Simulation summary

Q: What does GGA-PBEsol give for a (11-20)-oriented surface of H2Cd2O2BrCl (P3m1, no. 156) (slab thickness = 5.5 Å)?
A: The surface energy is 0.35 J/m².

Q: What does GGA-PBEsol give for Zr3NbN4 (Pm-3m, no. 221)?
A: The density of states within about 0.4 eV of the Fermi level is 0.406 states/eV per atom.

Q: What does GGA-PBE give for MAX-phase Ti2AlN?
A: The lattice constant a is 2.995 Å and the lattice constant c is 13.63 Å.
In the lab, it shows a = 2.98, c = 13.61 Å (MAX phase).

Task: estimate the DFT-LDA result for TiTaAl4 (Amm2, no. 38).
Answer: density of states within about 0.4 eV of the Fermi level 0.423 states/eV per atom

Q: What does GGA-PBEsol give for a (111)-oriented surface of 3C-elemental silver (slab thickness = 21.5 Å)?
A: The work function is 4.57 eV.
In the lab, the (111) surface of Ag (Fm-3m) shows a work function of 4.72 eV (fcc, (111) face, photoelectric measurement).

Task: estimate the r²SCAN result for a (010)-oriented surface of WCrGe2Si2 (Amm2, no. 38) (slab thickness = 6.9 Å) (remark: doubtful).
Answer: density of states within about 0.2 eV of the Fermi level 0.768 states/eV per atom

Task: estimate the GGA-PBEsol result for the (0001) surface of hcp Mg (P63/mmc) (15.4 Å film).
Answer: surface energy 0.59 J/m²
Experimentally, Mg (P63/mmc) has a mean surface energy of 0.79 J/m².

Q: What does PET-OMat-S (machine-learned potential) give for Na4H3F (P4/mmm, no. 123)?
A: The volume is 13.7 Å³ per atom.

Task: estimate the PBE+rVV10L result for a 2D slab of ordered Hf0.5Zr0.5S2 (C2/m, no. 12) (2-layer).
Answer: electron affinity 5.33 eV

Task: estimate the GGA-PBEsol result for a (110)-oriented surface of zinc-blende tin monocarbide (F-43m, no. 216) (H-passivated thin film, t = 7.1 Å).
Answer: theoretical smallest direct gap 2.160 eV

Task: estimate the GGA-PBE result for a P dopant on a Te site (next to 3 W) in NbWTe4 (P-6m2, no. 187) (1 out of 16) (remark: doubtful: the average over energy may be far from the value at the Fermi level itself, and can even change the other way).
Answer: density of states within about 0.4 eV of the Fermi level 0.528 states/eV per atom

Q: What does DFT-LDA give for NaZn2Ga2 (I4/mmm, no. 139)?
A: The lattice constant a is 3.950 Å, the lattice constant c is 11.27 Å, the density is 5.536 g/cm³, the mean distance to the nearest neighbour is 2.610 Å and the shortest distance between two atoms is 2.466 Å.

Q: What does r²SCAN give for a (101)-oriented surface of Sm2O2Te (I4/mmm, no. 139) (slab thickness = 3.8 Å) (remark: doubtful: it includes the strain energy of another functional's geometry)?
A: The surface energy is 0.69 J/m².

Task: estimate the r²SCAN result for KF (potassium fluoride) (Fm-3m, no. 225) (remark: doubtful: it includes the strain energy of another functional's geometry).
Answer: formation energy -2.94 eV per atom
In experiments on it, the formation enthalpy is -567.3 kJ/mol, or -2.94 eV/atom (298 K).

Q: What does r²SCAN give for rock-salt lead(II) telluride?
A: The theoretical widest gap near the Fermi level is 0.946 eV and the theoretical gap between filled and empty levels is 0.946 eV.
In the lab, it shows a band gap of 0.32 eV (298 K).

Task: estimate the optB88-vdW result for a (001)-oriented surface of IrPd2NiGe2 (P-4m2, no. 115) (slab thickness = 19.1 Å).
Answer: theoretical band gap 0.00 eV